Crystal  Space group  Case  Theory  Remark  Cell volume per atom [Å³/atom]  lab value
tetragonal Al5Ti2Zr  I4/mmm, No. 139  -  EAM (force field)  -  17.9  -
wurtzite CdSe  P63mc, No. 186  -  DFT-PBEsol  -  28.3  volume = 28.05 Å³/atom (diffraction)
tetragonal InNa2PS4  I-42m, No. 121  -  DFT (LDA)  -  22.8  -
hexagonal PRhTi  P-62m, No. 189  -  DFT-PBEsol  -  13.5  -
orthorhombic O8SiSn3  Cmmm, No. 65  -  SCAN+rVV10  -  10.9  -
monoclinic Au4Sc  C2/m, No. 12  -  DFT-PBEsol  -  17.2  -
monoclinic CdMg2  C2/c, No. 15  -  DFT-r2SCAN  -  21.4  -
B2 CuPd  -  at 12 gigapascals  SCAN  -  12.4  CuPd (Pm-3m) at ambient pressure: volume = 13.34 Å³/atom (diffraction)
Ta3Ga  Pmmn  -  DFT-PBEsol  -  16.9  -
HfCo2Au  P4/mmm  -  DFT-HSE06  doubtful  15.0  -
rhombohedral Cu3S3SeV  R3m, No. 160  +0.75% uniaxial strain parallel to [11-20]  vdW-DF3-opt2  -  19.5  -
MgBe5S2Te4  P3m1  +1.5% uniaxial strain along [0001]  TPSSh  -  21.6  -
orthorhombic Hf2O8SiSn  Immm, No. 71  -  DFT-PBEsol  -  11.1  -
rhombohedral Bi2InO6Sc  R3, No. 146  -  DFT-r2SCAN  -  14.1  -
Ti2Zr3WC3  P3m1  -  DFT-PBEsol  -  14.7  -
delafossite ScCuO2  R-3m  -  vdW-DF-cx  -  12.7  volume = 12.75 Å³/atom (diffraction)